First-principles data

formula, symmetry, case, experiment, method, calculated band gap [eV]
ScNbO4, P-4m2, -, "ScNbO4 (P2/c): optical gap 4.8 eV (from a fit with excitons, not a Tauc plot, at room temperature, by diffuse reflectance, on a powder)", GW (G0W0 from PBE), 3.02
Y5AlN6, P-6m2, -, -, DFT (PBEsol), 0.78
Pb3Mg3S2Se4, P4mm, -, -, hybrid DFT (HSE06), 1.55
NbTi3C4, R-3m, "+2% biaxial strain in (0001), no Poisson relaxation", -, DFT (LDA), 0.00
MgZnO2, P-4m2, "biaxial ε∥ = +0.75%, (001) plane", "Mg0.5Zn0.5O (alloy): band gap 4.5 eV (film, metastable solid solution)", PBE+U+D3(BJ), 2.17
ZnGaAlO4, Imma, "+4.5% biaxial strain in (100), no Poisson relaxation", -, DFT (r2SCAN), 3.11
silicon(IV) oxide (SiO2), P6222, -, SiO2 (phase not stated): band gap 9.0 eV (300 K), HSE06@PBE, 7.53
yttrium monoaluminate (YAlO3), Imma, -, -, HSE06@PBE, 6.24
trigermanium tetranitride (Ge3N4), P31c, "biaxial ε∥ = +3%, (11-20) plane", -, HSE06@PBE, 3.27
chalcopyrite ZnSiP2, I-42d, -, "band gap 2.13 eV (77 K, pseudodirect, possibly indirect or defect-related; E perpendicular to c, absorption)", HSEsol, 1.97
InBN2, P3m1, -, -, DFT (PBEsol), 0.74
Al10P8SbAs, Pm, -, -, DFT (PBE), 0.43
akimotoite (MgSiO3), R-3, -1.5% biaxial strain in the (0001) plane, "unstrained MgSiO3 (enstatite, Pbca): band gap 8.8 eV (300 K, normal-incidence specular reflectance)", HSE06@PBE, 8.50
tetragonal hafnium(IV) oxide, -, -, HfO2 (phase not stated): band gap 6.0 eV (gate oxide), B3LYP, 6.65
SnSi3C4, P3m1, -, -, GW (G0W0 from PBEsol), 1.74
Cu3CoN, R3m, -, -, revTPSS, 0.00